[PBE] L11 CuNi, at 1.5 GPa: volume per atom = 11.2 A^3/atom
[r2SCAN] HgSe2Zn [P3m1]: volume per atom = 26.1 A^3/atom
[SevenNet-0 (machine-learned potential)] AsLiO3 [R-3c], +0.5% biaxial strain in the (0001) plane: volume per atom = 11.8 A^3/atom; vs lab value: unstrained AsLiO3 (R-3): volume 9.48 Å³/atom (diffraction)
[r2SCAN] cubic BiNa3: volume per atom = 27.5 A^3/atom
[SevenNet-l3i5 (machine-learned potential)] Hf3Nb4C3N4 [Cm], +0.5% uniaxial strain along [010]: volume per atom = 11.6 A^3/atom
[PBEsol] YF3 [R-3c]: volume per atom = 20.3 A^3/atom; vs lab value: YF3 (Pnma): volume 11.96 Å³/atom (diffraction)
[MACE-MPA-0 (machine-learned potential)] AlLaO6Sc2 [R3]: volume per atom = 12.2 A^3/atom
[PET-OMat-S (machine-learned potential)] NiSi6Ti2 [I4/mmm]: volume per atom = 15.3 A^3/atom
[PET-MAD-S 1.6 (machine-learned potential)] As5GaIn4 [R3m]: volume per atom = 27.3 A^3/atom
[MACE-MPA-0 (machine-learned potential)] FeMnSSe [R3m], +1.2% biaxial strain in the (10-10) plane: volume per atom = 17.7 A^3/atom
[PBE] CoMnNiPt [Pmmm], +3% biaxial strain in the (001) plane: volume per atom = 13.1 A^3/atom
[PBEsol] HfNbO4 [Pc]: volume per atom = 11.0 A^3/atom